In the lab, Fe3Si (Fm-3m) shows a Debye temperature of 501 K (from elastic constants at 0 K). According to MS2, gupeiite (triiron silicide) has a longitudinal wave velocity vl of 7.26 km/s, a vT of 4.09 km/s and a Debye temperature of 606 K. Experiment gives TlBr (Pm-3m) a formation enthalpy of -173 kJ/mol (298 K). According to HSE, CsCl-type thallous bromide has a ΔEf of -0.9 eV atom⁻¹. In experiments on ZnSnP2 (I-42d), the formation enthalpy is -86.6 kJ/mol. According to HSE, ordered chalcopyrite zinc tin diphosphide has a ΔEf of -0.3 eV atom⁻¹. In the lab, LuN (Fm-3m) shows a = 4.766 Å (rock-salt). At the SCAN level, rock-salt lutetium(III) nitride shows a lattice constant a of 4.730 Å. According to r²SCAN, pyrite-type manganese ditelluride has a cohesive energy of 2.99 eV atom⁻¹. In the lab, Mg4Nb2O9 (P-3c1) shows a static permittivity of 11 (ceramic, at microwave frequency). According to revPBE+D3, the magnesium niobium oxide Mg4Nb2O9 (P-3c1, trigonal) has an ε(0) of 14. According to HSE, Heusler Ru2MnGe has a V/N of 13 Å³ per atom. Measurements on CsH (Fm-3m) find a bulk modulus of 8 GPa (powder, high-pressure X-ray diffraction). At the BLYP level, rock-salt caesium hydride shows a K0 of 8 GPa.